Simulation summary

When CaCu5-type SrCu5 (P6/mmm) is calculated with r²SCAN, the crystallographic density Dx is 7.16 g/cm^3, the decomposition energy ΔEd (compound minus competing phases) is -6 meV/atom, the cohesive energy per atom is 3.59 eV/atom and the density of states at the Fermi energy is 0.47 per eV per atom.
When FeTa3H8 (No. 221) is calculated with r²SCAN, the calculated band gap Eg is 0.0 eV.
When cubic sodium hexahydroaluminate is calculated with HSE06, the formation enthalpy is -0.2 eV/atom. In the lab, Na3AlH6 (P21/c) shows a formation enthalpy of -238 kJ/mol.
When Mg2SrBr6 (No. 12) is calculated with HSE06+D3, the mean atomic volume is 29 Å3/atom.
When AgFeBr4 (P-42c) is calculated with r2SCAN+U, the mean atomic volume is 34 Å3/atom.
When AgBaSF (No. 129) is calculated with an optimally tuned hybrid (PBE-based), the tuned short-range exact-exchange admixture is 24.4 % and the spread of the Wannier function used for tuning is 2.41 Å².
When PtMnTe3 (No. 164) is calculated with r2SCAN+rVV10, the crystallographic density Dx is 7.85 g/cm^3, the decomposition energy ΔEd (compound minus competing phases) is 57 meV/atom, the cohesive energy per atom is 3.84 eV/atom and the density of states at the Fermi energy is 0.22 per eV per atom.
We ran r²SCAN on BeAuSc (No. 194) (spin polarization neglected) and found that its G-modulus is 49 GPa and its modulus of elasticity is 128 GPa.
We ran vdW-DF-cx on NbCuAg2Se4 (No. 23) and found that its magnetization M is 0.0 Bohr magnetons per atom.
We ran HSE06 on InLu2F7 (No. 65) and found that its calculated Eg^dir is 5.67 eV, its crystallographic density Dx is 5.93 g/cm^3 and its decomposition energy ΔEd (compound minus competing phases) is 19 meV/atom.
We ran r2SCAN+rVV10 on VTiO4 (No. 36) and found that its mean atomic volume is 12 Å3/atom.
We ran GGA-PBE on Ta5Si3N (P63/mcm) and found that its crystallographic density Dx is 12.73 g/cm^3, its decomposition energy ΔEd (compound minus competing phases) is 32 meV/atom, its cohesive energy per atom is 7.31 eV/atom and its density of states at the Fermi energy is 0.36 per eV per atom.
When Cs3NiO6 (No. 2) is calculated with r2SCAN+U, the formation enthalpy is -1.1 eV/atom.
When Cu2PbO4 (No. 88) is calculated with r²SCAN, the largest local moment is 0.57 Bohr magnetons, the magnetization is 0.00 T and the energy advantage of parallel spin alignment over the best alternative arrangement is -9 meV per magnetic atom.
When CdPtB2O6 (No. 148) is calculated with HSE06, the calculated Eg^dir is 4.14 eV.
When LuTlF4 (No. 140) is calculated with r²SCAN, the mean atomic volume is 16 Å3/atom.